L10 NiFe by WC => DOS within ~0.2 eV of EF 0.624 states/eV per atom, average Fermi velocity 4.755 10⁵ m/s, spin polarisation of the electronic states near the Fermi level -38.14 %, highest spin magnetic moment among all atomic sites 2.600 μ_B; vs experiment: Fe0.5Ni0.5 (alloy, Fm-3m): ordered moment = 2.54 μB (single crystal, for Fe, 300 K, disordered, neutron scattering)
Bi2O3 (P-3m1) by DFT-PBEsol => atomic volume 15 Å³ per atom; vs experiment: Bi2O3 (P-421c): volume = 16.91 Å³/atom (diffraction)